Q: What does DFT-PBEsol give for La4Zr3O12 (R-3)?
A: The atomic volume is 13.5 Å³/atom.

Task: estimate the SevenNet-l3i5 (machine-learned potential) result for rhombohedral AlBiO3 (R3c, no. 161).
Answer: atomic volume 11.3 Å³/atom

Q: What does MACE-MPA-0 (machine-learned potential) give for CoMoTa2 (Fm-3m, no. 225)?
A: The atomic volume is 15.5 Å³/atom.

Q: What does DFT (LDA) give for inverse perovskite CInSc3?
A: The atomic volume is 17.7 Å³/atom.

Task: estimate the PET-OMAD-S (machine-learned potential) result for CuAu-ordered Ga0.5Al0.5As (P-4m2, no. 115).
Answer: atomic volume 22.8 Å³/atom

Experiment gives Ge (Fd-3m) a volume of 22.64 Å³/atom (298 K, diffraction).
Q: What does DFT-PBEsol give for Ge?
A: The atomic volume is 23.0 Å³/atom.

Experiment gives LiZn (Fd-3m) a volume of 15.14 Å³/atom (diffraction).
Q: What does PET-MAD-S 1.6 (machine-learned potential) give for LiZn (Cmmm)?
A: The atomic volume is 14.2 Å³/atom.

Task: estimate the DFT-PBE result for Co4HfMo2NbSi4 (Pm, no. 6).
Answer: atomic volume 13.2 Å³/atom